Calculations on a neutral vanadium-on-W antisite defect in V3W (Fm-3m) (32-atom cell) with GGA-PBEsol (remark: doubtful: the average over energy may be far from the value at the Fermi level itself, and can even change the other way) yield a N(E) within ~0.4 eV of EF of 1.364 states/eV per atom. With r²SCAN, we obtain for Ag-site Pb in AgMnS4Ti (Imma) (1 in 4) a N(E) within ~0.4 eV of EF of 0.326 states/eV per atom, a net μ_spin per cell of 0.005 μ_B and a highest spin magnetic moment among all atomic sites of 3.858 μ_B. Calculations on Co3Nb4 (P6/mmm) with r²SCAN yield an atomic volume of 14.4 Å3/atom. With BEEF-vdW, we obtain for As2Br2SSe (Pm) a calculated energy gap of 1.30 eV. Calculations on the CuPd2Pt(110) surface (Cmcm) (10.8 Å film) with vdW-DF2 (remark: doubtful) yield a N(E) within ~0.2 eV of EF of 1.391 states/eV per atom. Calculations on Ag3Mn3Na3STe5 (P3) (far pair) with r2SCAN+rVV10 (remark: not the ground state; doubtful: it includes the strain energy of another functional's geometry) yield a pair interaction energy (negative = attractive) of -0.035 eV. With HSE, we obtain for the orthorhombic AgInSe2(100) surface (7.3 Å film) a calculated energy gap of 1.97 eV. When bulk AgInSe2 (I-42d) is measured, the band gap is 1.24 eV (single crystal, 80 K, optical absorption edge). Calculations on RbCdSbBr5Cl (P1) with HSE (remark: doubtful: it includes the strain energy of another functional's geometry) yield an enthalpy of mixing ΔH_mix from the P312 end members RbCdSbCl6 and RbCdSbBr6 of 0.137 meV/atom. With GFN1-xTB (tight binding), we obtain for a neutral Al-on-P antisite defect (site 2 of 5) in AlAs2B6P5 (Cm) (42-atom cell) a N(E) within ~0.4 eV of EF of 0.075 states/eV per atom. Calculations on AuCuLa2 (Pmn21) with SevenNet-l3i5 (machine-learned potential) yield an atomic volume of 26.5 Å3/atom. Calculations on Pd5Rh (P4/mmm) with DFT-LDA yield a N(E) within ~0.2 eV of EF of 2.029 states/eV per atom. Calculations on the Al2As3B(100) surface (Imm2) (11.2 Å film) with HSE yield an average nearest-neighbor distance of 2.198 Å, a slab thickness between the outermost nuclei of 9.930 Å and a shortest interatomic distance of 2.033 Å. Calculations on Al-site Zn in AlCoRuTa (F-43m) (1 in 8) with GGA-PBEsol yield a substitution energy E_sub of 0.81 eV. Calculations on MnO4Ti (I-4m2) with OFR2 yield a highest spin magnetic moment among all atomic sites of 2.710 μ_B. Calculations on GeMgP4SiZn (I-4) with r²SCAN yield a Debye temperature from elastic constants of 452.9 K. With SevenNet-l3i5 (machine-learned potential), we obtain for Co3Rh2 (R-3m) (remark: without LO-TO splitting) a highest-frequency Γ mode without LO–TO splitting of 340 1/cm.